Simulation summary

Formula  Space group  System  Theory  Remark  Calculated lowest direct bandgap [eV]  measured
ZnGe$_2$HfO$_5$  P3m1, trigonal  -  HSE06@PBE  doubtful: the step to a band edge, which was taken from another method's bands, may not hold here  1.958  -
AlB$_3$N$_4$  Pmm2, orthorhombic  -  HSE06@PBE  -  4.269  -
wurtzite CuCl  P63mc  -0.5% biaxial strain in the (0001) plane  TPSS  -  0.743  unstrained CuCl (F-43m): band gap = 3.42 eV (single crystal, direct)
Na$_5$LiS$_6$  Amm2, orthorhombic  at 1 GPa  HSE06@PBE  -  2.714  -
ordered Na$_2$AuSb$_{0.5}$As$_{0.5}$  Amm2, orthorhombic  -  GW (G₀W₀@PBE)  -  0.549  -
olivine-type MgAl$_2$S$_4$  -  biaxially strained by +0.75% in the (010) plane  GGA-PBEsol  -  2.936  unstrained MgAl2S4 (Pnma): band gap = 4.33 eV (single crystal, 13 K, optical absorption)
Na$_4$SnO$_4$  P$\bar{1}$, triclinic  -4.5% [001] uniaxial strain  r²SCAN  -  2.734  -
Y$_2$O$_3$  R$\bar{3}$c, rhombohedral  -  vdW-DF-cx  -  4.651  Y2O3 (Ia-3): band gap = 5.5 eV
InAlSb2  P-4m2  at 8 GPa  GGA-PBE  -  1.136  -
ordered Hg$_{0.5}$Zn$_{0.5}$S$_{0.75}$Se$_{0.25}$  P3m1, trigonal  -  HSE06@PBE  -  1.214  -
Mn$_2$SbCl  P$\bar{6}$m2, hexagonal  -  PBE+rVV10L  -  0.466  -
zinc-blende GaAs  F-43m  +1% uniaxial strain along [111]  r²SCAN  -  0.873  unstrained GaAs (F-43m): band gap = 1.35 eV (direct)
SnSiO4  R-3m  at 4 GPa  r2SCAN+rVV10  -  3.811  -
rock-salt CaS  Fm-3m  +4.5% shear strain between [110] and [001]  B3PW91  -  5.053  unstrained CaS (Fm-3m): smallest direct gap = 5.3 eV
YSc$_2$N$_3$  C2/m, monoclinic  +3% (100) biaxial strain, out-of-plane dimension fixed  r²SCAN  -  0.949  -
ordered Sn$_{0.25}$Ge$_{0.75}$S$_{0.25}$Se$_{0.75}$  Pm, monoclinic  +3.6% [010] uniaxial strain  HSE06@PBE  -  1.247  -
KF  Fm-3m  +3.6% biaxial strain in the (111) plane  PBE0  -  8.489  unstrained KF (Fm-3m): band gap = 10.9 eV
ordered In$_{0.25}$Ga$_{0.75}$P  R3m, rhombohedral  biaxially strained by +3% in the (0001) plane  HSE  -  1.546  -
monoclinic Rb$_2$MoO$_4$  -  +3% [100] uniaxial strain  GGA-PBE  -  4.450  -
fluorite CdF$_2$  -  with the lattice vectors of CaF$_2$  GW (G₀W₀@PBE)  -  6.291  unstrained CdF2 (Fm-3m): smallest direct gap = 8.7 eV
TiSiC$_2$  P6$_3$mc, hexagonal  -3% [0001] uniaxial strain  LDA  -  1.190  -
PbBi$_2$SnO$_6$  R32, rhombohedral  at 6 GPa  HSE  -  1.786  -
Mg4SeTe3  P3m1  -1% biaxial strain in the (0001) plane  HSE06@PBE  -  2.679  -
MgScSe$_2$I  I$\bar{4}$m2, tetragonal  at 6 GPa  GGA-PBEsol  -  1.677  -
PbSiO4  Cmmm  -  HSE  -  1.252  -
BaMgF$_2$Br$_2$  Cm, monoclinic  -  GGA-PBEsol  -  4.071  -
NaNO$_3$  R3m, rhombohedral  -  PBE+D3  -  2.624  -
Tl$_2$BiSbSe$_4$  C2/m, monoclinic  +2% (010) biaxial strain, out-of-plane dimension fixed  r²SCAN  -  0.151  -
ordered LuGa$_{0.5}$Al$_{0.5}$O$_3$  Cm, monoclinic  -  HSEsol  -  5.008  -
ordered MgSn$_{0.5}$Si$_{0.5}$N$_2$  I$\bar{4}$, tetragonal  -0.75% [100] uniaxial strain  LDA  -  2.563  -
ordered Sn$_{0.5}$Ge$_{1.5}$SiN$_4$  Pm, monoclinic  -  GLLB-SC  -  3.847  -
Ga$_3$Al$_2$Sb$_3$Bi$_2$  R3m, rhombohedral  -  r²SCAN  -  0.147  -